First-principles data

According to r2SCAN, BaAg8 in Imm2 has a ΔEf of -0.1 eV atom⁻¹. At the r2SCAN level, Ga6O12Sr4Te in I-43m, No. 217 shows a ΔEf of -2.4 eV atom⁻¹. According to r2SCAN+rVV10, In2S2Se in R-3m, No. 166 has a net magnetic moment μ of 0.0 μB per atom. According to r2SCAN, Al3Ba3N5 in P213, No. 198 has a modulus of elasticity in shear of 26 GPa and a Young's modulus (Y) of 71 GPa. At the Boltzmann equation in r2SCAN+U level, α-CoO6V2 in C2/m, No. 12 (temperature: 300) shows a r2SCAN+U average phonon linewidth-to-frequency ratio at 300 K of 3.4 % and a relative contribution of phonon coherences to the lattice thermal conductivity at 300 K (BTE, r2SCAN+U) of 9.49 %. At the r2SCAN+rVV10 level, a (110)-oriented surface of ordered Cs2CdGe0.5Si0.5Te4 in P-42m, No. 111 shows an ionization energy of 3.2 eV. According to r2SCAN+rVV10, Sb2Zn in P41212, No. 92 (temperature: 300) has a phonon thermal conductivity κph in the direction where it is highest, from the Boltzmann equation with r2SCAN at 300 K of 6.90 W m⁻¹ K⁻¹, a directionally averaged lattice thermal conductivity κl at 300 K for a monoisotopic composition (Peierls–Boltzmann equation, r2SCAN) of 6.37 W m⁻¹ K⁻¹, a 4-phonon to total scattering rate ratio for heat-carrying modes (phonon BTE, r2SCAN, 300 K) of 9.1 %, a phonon mean free path at which the normalized cumulative κL reaches 0.5 (BTE with r2SCAN, T = 300 K) of 189.2 nm, a lattice thermal conductivity along the a axis at 300 K from the Boltzmann transport equation with r2SCAN of 6.90 W m⁻¹ K⁻¹ and a lattice contribution to the thermal conductivity along b at 300 K (Boltzmann transport, r2SCAN meta-GGA) of 6.90 W m⁻¹ K⁻¹. According to G0W0 with spin-orbit coupling, Lu4C3 in I-43d has a calculated bandgap energy of 1.1 eV. According to r2SCAN, Lu2Zr3O9 in P-1 has a high-frequency dielectric constant of 4.57, a frequency of the lowest Γ-point optical mode of 24 cm⁻¹, a max. Gamma-point phonon frequency (incl. LO/TO splitting) of 841 cm⁻¹ and an average polar-mode frequency ⟨ω⟩ of 29 cm⁻¹. According to HSE06 with spin-orbit coupling where it matters, over all directions, O2Ti in Fd-3m, No. 227 has an average electron effective mass of 1.04 m_e. Experiment gives O2Ti (anatase, I41/amd) an electron mass of 1 m_e (approximate). According to strained cells' stresses (r2SCAN), sulvanite-type Cu3NbTe4 (temperature: 900, bands: hse06, carriers: electrons, doping: 19) has a longitudinal (P-wave) modulus fed into AMSET of 65 GPa. According to r2SCAN+rVV10, Ba2CsI5 in P21/c, No. 14 has a ΔEf of -2.0 eV atom⁻¹. At the HSE06 level, Li2Zn2InGaP4 in P-4m2 shows a net magnetic moment μ of 0.0 μB per atom. According to r2SCAN, InGaSe3S2 in Cc has a V/N of 27 Å3/atom. At the r2SCAN level, LiMoN2 in P63/mmc, No. 194 shows a crystallographic density Dx of 5.72 g/cc, a formation energy with respect to competing phases of 98 meV atom⁻¹, a crystal binding energy relative to isolated atoms of 4.84 eV atom⁻¹ and an electronic density of states at the Fermi level N(EF) of 0.54 per eV per atom. At the r2SCANh level, GaSe in Pnnm, No. 58 shows a V/N of 26 Å3/atom. In experiments on GaSe (P63/mmc), the volume is 24.13 Å³/atom (diffraction).